TaW3S4Se4 (P3m1), -0.5% uniaxial strain along [1-100] by PBE+D3(BJ) -> V/N 19 A^3/atom
In2Ga2Al3Sb7 (I-4m2) by DFT (r2SCAN) -> V/N 31 A^3/atom
InGaPAs (Pm), +1.2% biaxial strain in the (100) plane by PET-MAD-S 1.6+D3(BJ) (machine-learned potential) -> V/N 24 A^3/atom
NbMo3Te8 (Pm) by PBE+D3(BJ) -> V/N 24 A^3/atom
Co2Pt2SiGe (Pm) by DFT-PBE -> V/N 13 A^3/atom
ordered Si0.5Ge0.25Sn0.25 (Cm), biaxially strained by +1% in the (001) plane by GFN1-xTB (tight binding) -> V/N 25 A^3/atom
antifluorite Li2Se (Fm-3m) by PET-OMAD-S (machine-learned potential) -> V/N 18 A^3/atom; vs expt.: volume = 18.05 Å³/atom (diffraction)
B2NP (P3m1), +1% uniaxial strain along [1-100] by GFN1-xTB (tight binding) -> V/N 9 A^3/atom